Calculated properties

HFeSe2(100) surface [#62] (t_film = 11.9 Å) was studied in DFT-PBEsol (remark: doubtful), where its distance between the film's outermost nuclei equals 10.85 Å and its shortest distance between two atoms equals 1.591 Å.
Within DFT-PBE, geversite (platinum diantimonide) is found to have a density of states within about 0.4 eV of the Fermi level of 0.158 states/eV per atom.
Within DFT (LDA), the (001) surface of rock-salt ZrC [Fm-3m] (11.7 Å film) is found to have a theoretical band gap of 0.0 eV.
Ta_W in hexagonal tungsten carbide (1 out of 18) was studied in DFT-PBE, where its density of states within about 0.4 eV of the Fermi level equals 0.185 states/eV per atom.
Co2NiSi6(100) surface [#71] (t_film = 5.7 Å) was studied in BLYP (remark: doubtful: it includes the strain energy of another functional's geometry), where its surface energy equals 1.1 J/m².
Within DFT-PBE, a (001) thin film of PtCu4 (roughly 13 Å in thickness, a {110} face of the cubic parent, outermost copper substituted with silver) is found to have a mean distance to the nearest neighbour of 2.614 Å, a height between the outermost atoms of 12.39 Å and a distance from a replaced site to the nearest atom of the rest of the film of 2.718 Å.
Within DFT-r2SCAN, Bi4O4TeSe [#65] is found to have a volume of 20 Å³ per atom.
Within DFT-HSE06, wurtzite gallium arsenide [#186] is found to have a theoretical widest gap near the Fermi level of 1.435 eV and a theoretical gap between filled and empty levels of 1.435 eV. In experiments on GaAs (F-43m), the band gap is 1.4 eV (300 K).
The (11-20) surface of GaAlPSb [R3m] (8.2 Å film) was studied in revPBE (remark: doubtful: it includes the strain energy of another functional's geometry), where its surface energy equals 0.4 J/m².
Within HSEsol, SiGeO4(100) surface [#4] (t_film = 4.4 Å) is found to have an ionization energy of 9.7 eV.
Within DFT-PBEsol, the (110) surface of NbN [I41md] (4.1 Å film) is found to have a work function of 2.9 eV. Measurements on NbN (phase not stated) find a work function of 3.92 eV.
Ni4Bi3AsP4 [P1] was studied in DFT-r2SCAN, where its density of states within about 0.4 eV of the Fermi level equals 0.360 states/eV per atom.
Within DFT-PBE, Sr3CrN3 [#176] is found to have a volume of 20 Å³ per atom.
CaNi2Si2(100) surface [#139] (t_film = 6.0 Å) was studied in DFT (LDA), where its work function equals 4.0 eV.
Within DFT-PBE, wurtzite cadmium telluride(11-20) surface (t_film = 9.3 Å) is found to have a mean distance to the nearest neighbour of 2.811 Å, a distance between the film's outermost nuclei of 7.441 Å and a shortest distance between two atoms of 2.791 Å.
Within DFT-PBEsol, the (001) surface of rock-salt ScBi [Fm-3m] (12.0 Å film) is found to have a work function of 4.2 eV.
An atomically thin sheet of CdI2-type platinum diselenide (thickness of 2 layers) was studied in DFT-PBE, where its ionization energy equals 4.7 eV.
Within PW91, In_Si in zinc silicate-II (1 out of 4) is found to have a net spin moment of the cell of 1 μB and a largest spin moment on one atom of 0.164 μB.
Neutral Al_In (site 3 of 5) in In5GaAlN7 [#160] (42-atom supercell, elemental reference states) was studied in DFT-r2SCAN, where its formation energy equals -3.0 eV.
Within DFT-HSE06, epsilon-indium monoselenide is found to have a theoretical widest gap near the Fermi level of 1.047 eV and a theoretical gap between filled and empty levels of 1.047 eV. In the lab, it shows a band gap of 1.31 eV (4 K, near-band-edge photoluminescence peak).
In4S5Se [C2] was studied in DFT-PBE, where its lattice constant a equals 11.68 Å, its lattice constant b equals 6.702 Å, its lattice constant c equals 7.219 Å, its density equals 4.927 g/cm³, its mean distance to the nearest neighbour equals 2.599 Å and its β of the conventional cell equals 123.5 °.
NaBiSeS [I41md] was studied in WC (remark: doubtful: the k-points may have missed a band edge, or a crossing of bands), where its electron effective mass equals 0.13 electron masses.
Within MACE-MPA-0 (machine-learned potential), the (110) surface of zinc-blende InSb [F-43m] (18.8 Å film) is found to have a surface energy of 0.4 J/m².
Within PET-OMAD-S (machine-learned potential), CdZnTe2(11-20) surface [#156] (t_film = 9.0 Å) is found to have a surface energy of 0.2 J/m².
Within PBE+D3(BJ), Ta substituting for W (site 1 of 4) in W4S7Se [P3m1] (1 in 16) is found to have a substitution energy of -0.7 eV.
Pb substituting for Sn in Si2GeSn [P3m1] (1 in 9) was studied in rSCAN, where its density of states within about 0.4 eV of the Fermi level equals 0.061 states/eV per atom.
Within DFT-PBEsol, InGaAl2O6 [P-3m1] is found to have a lattice constant a of 3.163 Å and a lattice constant c of 11.84 Å.
HfTiSi2(010) surface [#11] (t_film = 5.5 Å) was studied in DFT-PBE, where its work function equals 4.0 eV.
Neutral S_Mo in a sheet of molybdenum disulfide (calculated in a cell of 36 atoms) was studied in HSE06@PBE, where its electron affinity equals 4.8 eV.
A (0001) thin film of Mg3Sn (approximately 10 Å thick, with In on the outermost Mg sites) was studied in revPBE (remark: doubtful), where its density of states within about 0.2 eV of the Fermi level equals 0.473 states/eV per atom.
Within DFT-PBE, the (11-20) surface of Pb3S2Se [P-3m1] (6.3 Å film) is found to have a work function of 4.2 eV.
Within HSE06@PBE, a (11-20) thin film of Ga2AlAs3 (approx. thickness: 8 Å, orientation: {110} (parent cubic basis)) is found to have an ionization energy of 5.5 eV.